First-principles data

* SiO2 in P6322: r2SCAN+rVV10 volume 15.4 Å³ per atom [experimental value: SiO2 (P3221): volume 12.56 Å³/atom (diffraction)]
* ZrTaGaC in P-3m1: MS1 reflectance at 589 nm 48.69 %, refractive index at 589 nm 3.618, extinction coefficient at 589 nm 2.623, refractive index at 193 nm 2.019, extinction coefficient at 193 nm 2.240
* rutile VO2 in P42/mnm, +3.6% shear strain between [110] and [001]: r2SCAN meta-GGA mean distance to the nearest neighbour 1.902 Å, shortest distance from V to its first shell of neighbours 1.892 Å, longest distance from V to its first shell of neighbours 1.934 Å
* GaW3C2 in P63/mmc, no. 194: HSE06 hybrid DFT energy of formation 0.19 eV per atom
* Ni5VAs in P4/mmm, no. 123: DFT (PBEsol) (remark: without LO-TO splitting) top optical phonon 302 cm⁻¹
* NiPt2Fe8Mn in Pmm2, no. 25: HSE12 theoretical band gap 0.00 eV
* CaLaZn in I4mm: LDA (VWN) density of states within about 0.2 eV of the Fermi level 0.884 states/eV per atom, mean Fermi velocity 2.696 10⁵ m/s
* InGa3Al4N8 in P3m1, +1.5% uniaxial strain along [0001]: PET-MAD-S 1.6 (machine-learned potential) energy relative to the unstrained cell 2.725 meV/atom, uniaxial stress, positive in tension 5.108 GPa
* AlGaPSb in P-4m2, no. 115: DFT (PBEsol) energy of formation -0.23 eV per atom
* AgNa2F3 in P-3m1, no. 164: HSE06 hybrid DFT theoretical smallest direct gap 3.960 eV
* CaSrO4 in C2, no. 5: r2SCAN meta-GGA volume 14.0 Å³ per atom
* TaMnNi5Rh in Pmmm, -1.6% uniaxial strain along [010]: r2SCAN+SOC net moment 0.66 μB per atom
* Pd5Ni5Fe2 in Pmmm, no. 47, Pmmm order with 33% unlike pairs: EAM (force field) energy relative to the Pmmm order with 67% unlike pairs -12.53 meV/atom
* Pb3Cl2Br4 in P-3m1, no. 164: TASK theoretical smallest direct gap 4.223 eV
* CoTi in Pm-3m, no. 221, -3.6% uniaxial strain along [111], other dimensions held: DFT (PBEsol) (remark: doubtful) largest spin moment on one atom 0.594 μB, energy relative to the unstrained cell 16.56 meV/atom
* AlTi3Pt3Co in C222, no. 21: PBEsol+DMFT largest lasting moment of a d shell in the paramagnet 0.197 μB, largest instantaneous moment of a d shell 1.611 μB, mass enhancement of the quasiparticles 1.209
* Sn4Cu2VZr in P4mm, no. 99: HSE12s theoretical band gap 0.00 eV
* RuLa3Mg in Pm-3m, no. 221: HSE06 hybrid DFT density of states within about 0.2 eV of the Fermi level 0.597 states/eV per atom
* β-molybdenum monoboride, -0.8% uniaxial strain along [010]: r2SCAN meta-GGA theoretical band gap 0.00 eV [experimental value: unstrained MoB (β, Cmcm): band gap 0 eV (metallic, no gap)]
* zircon-type scandium orthophosphate in I41/amd, no. 141, +2.4% uniaxial strain along [100]: mBJ mean electron mass 6.47 electron masses
* Mg2CdCo4O7 in R3m: r2SCAN meta-GGA net moment 0.86 μB per atom
* ZnIrSc2 in Fm-3m, no. 225: r2SCAN meta-GGA (remark: without LO-TO splitting) top optical phonon 260 cm⁻¹
* PdB2F8 in C2/m, no. 12: vdW-DF3-opt1 (remark: doubtful: it includes the strain energy of another functional's geometry) energy of formation -2.32 eV per atom
* PdRuTi6 in Pm-3, no. 200: DFT (PBEsol) (remark: without LO-TO splitting) top optical phonon 303 cm⁻¹